HSE06+D3(BJ) gives monoclinic C18H8N4O2 (space group #12) (ε_[100] = +1%, uniaxial) a calculated band gap of 2.82 eV.

mBEEF predicts that BaRhIrSn2 (space group I-4m2) has a calculated band gap of 0.00 eV.

revTPSS predicts that hexagonal In2SnN (indium tin nitride) (space group #194) has a calculated band gap of 0.00 eV.

HSE predicts that tetragonal NbS (niobium sulfide) (space group #109) has a calculated band gap of 0.00 eV.

r2SCAN+D3(BJ) predicts that 1T-SiTe2 (ε_[11-20] = -1.5%, uniaxial) has a calculated band gap of 0.00 eV.

HSE gives hexagonal HfNb2AlC2 (hafnium niobium aluminum carbide) (space group #194) a calculated band gap of 0.00 eV.

HSE predicts that trigonal GeInLaN2O2 (space group #156) (cell parameters taken from LaYGeN2O2) has a calculated band gap of 1.81 eV.

Experiment gives GaTaO4 (P2/c) a band gap of 4.61 eV (powder, diffuse reflectance). RS-DDH+SOC predicts that orthorhombic GaTaO4 (gallium tantalum oxide) (space group #65) has a calculated band gap of 4.16 eV.